DFT results

## Ni
DFT (LDA) results
near-Fermi-level density of states (DOS, window half-width ≈ 0.4 eV): 1.555 states/eV per atom
spin polarization P close to the Fermi level: -72.13 %
highest spin magnetic moment among all atomic sites: 0.649 μB
measured: ordered moment = 0.6 μB (fcc, for Ni, 0 K, neutron diffraction)

## delta3-MoN, Sb dopant on a Mo site (site 2 of 2), 1 out of 16
r²SCAN+SOC results
remark: doubtful: it includes the strain energy of another functional's geometry
substitutional energy: 6.01 eV

## AuCu3-type LaPb$_3$
DFT-PBEsol results
formation enthalpy: -0.50 eV per atom
measured: formation enthalpy = -49.18 kcal/mol (AuCu3 type, 298 K, DTA)

## SnGe5Si10 (P1)
GFN1-xTB (tight binding) results
average volume per atom: 23.2 Å3/atom

## rhombohedral In$_3$Ga$_2$AsSb$_4$ (R3m), Pb dopant on an In site (site 1 of 3), doped with 11.1% lead
DFT-PBEsol results
near-Fermi-level density of states (DOS, window half-width ≈ 0.4 eV): 0.138 states/eV per atom

## orthorhombic ordered GeS$_{0.5}$Se$_{0.5}$ (Pmc2$_1$), free-standing 2D crystal, thickness of 2 layers
optB86b-vdW results
remark: doubtful
IP: 4.83 eV
measured: GeS0.5Se0.5 (alloy, Pnma): ionisation energy = 5.6 eV (XPS)

## monoclinic Li$_3$Zn$_2$SbO$_6$ (C2/m), neutral Li antisite on the Zn site, 36-site supercell, all Δμ = 0 relative to the elemental phases
DFT-PBE results
defect formation energy: 0.16 eV

## TiTaAlC (P-3m1)
DFT-PBE results
near-Fermi-level density of states (DOS, window half-width ≈ 0.4 eV): 0.314 states/eV per atom

## CuZnS2 (P3m1)
DFT-PBE results
remark: without LO-TO splitting
maximum zone-center phonon frequency (no LO-TO splitting): 317 cm^-1

## Hf2Zr2AuCu (C2/m), (100) surface, 22.5 Å film
DFT-PBEsol results
work function: 3.96 eV

## In2TeSe (R3m)
PBE+D3 results
remark: without LO-TO splitting
maximum zone-center phonon frequency (no LO-TO splitting): 209 cm^-1

## rhombohedral ordered Cd$_{0.5}$Zn$_{0.5}$S(11$\bar{2}$0) slab (R3m), t$_{film}$ = 8.0 Å
DFT-PBE results
IP: 6.06 eV

## trigonal ordered Mg$_{0.5}$Cd$_{0.5}$Te (P3m1)
PET-OMat-S (machine-learned potential) results
average volume per atom: 35.4 Å3/atom

## tetragonal Fe$_2$CoPd (P4/mmm)
revPBE results
calculated electronic band gap: 0.00 eV

## HfPtSi (Pnma), (110) surface, 8.3 Å film
DFT-PBEsol results
average nearest-neighbour interatomic distance: 2.485 Å
film thickness (nucleus to nucleus): 7.593 Å
minimum nearest-neighbour distance: 2.338 Å

## orthorhombic PtSi (Pnma), (010) surface, 5.5 Å film
r²SCAN+rVV10 results
calculated electronic band gap: 0.00 eV
measured: bulk PtSi (B31, Pnma): band gap = 0 eV (a metal, no gap)